Calculated properties

Task: estimate the PBE result for Pt2PdNiSi4 in Pm.
Answer: lattice constant a 5.530 Å, lattice parameter b 3.524 Å, c 5.967 Å, D_calc 9.535 g cm⁻³, mean nearest-neighbor separation 2.395 Å and cell angle beta (conventional cell) 90.29 deg

Task: estimate the r²SCAN+D3(BJ) result for 1T-ZrSe2 in P-3m1.
Answer: ΔE (vs. P42/nmc phase) -274.0 meV/atom

Task: estimate the MACE-MPA-0 (machine-learned potential) result for Zr2Si3O10 in C2.
Answer: E_f -3.04 eV per atom

Q: What does PBEsol give for ZnSnO3 in R32 (at a pressure of 5 GPa)?
A: The effective mass of electrons is 0.20 m₀.

Q: What does PET-MAD-S 1.6 (machine-learned potential) give for delafossite PtCoO2?
A: The average volume per atom is 10.2 Å³/atom.

Q: What does PBEsol give for ZrGe2SiO8 in P3m1?
A: The D_calc is 2.458 g cm⁻³, the mean nearest-neighbor separation is 1.699 Å, the lattice constant a is 5.703 Å, the c is 9.417 Å and the avg. NN distance at the Zr site (4 neighbors) is 1.931 Å.

Task: estimate the PBE result for ScInAl2N4 in Pm (+3.6% uniaxial strain along [010], other dimensions held).
Answer: effective mass of electrons 0.24 m₀

Task: estimate the LDA result for PbTiO3 in P4mm ((100)-plane biaxial strain: +2.4%) (remark: without LO-TO splitting).
Answer: highest optical phonon frequency at Γ 646 cm⁻¹
As measured, unstrained PbTiO3 (tetragonal perovskite, P4mm) has a highest zone-centre phonon of 626.8 cm⁻¹ (ceramic, 300 K, unpolarised Raman).

Task: estimate the SevenNet-l3i5 (machine-learned potential) result for TiVGeSi3 in C2 (-1.2% axial strain in the [100] direction).
Answer: average volume per atom 13.7 Å³/atom

Task: estimate the PBE result for Cd3Zn2O5 in R-3m (+1% axial strain in the [0001] direction).
Answer: E_strained − E_unstrained 0.609 meV/atom and tension-positive uniaxial stress 1.608 GPa

Task: estimate the PBEsol result for Sr2RuSnO6 in I4/m (+0.5% axial strain in the [001] direction).
Answer: net magnetization 0.20 μB per atom

Q: What does LAK give for Ba2CaIrO6 in Fm-3m?
A: The computed E_g is 0.73 eV.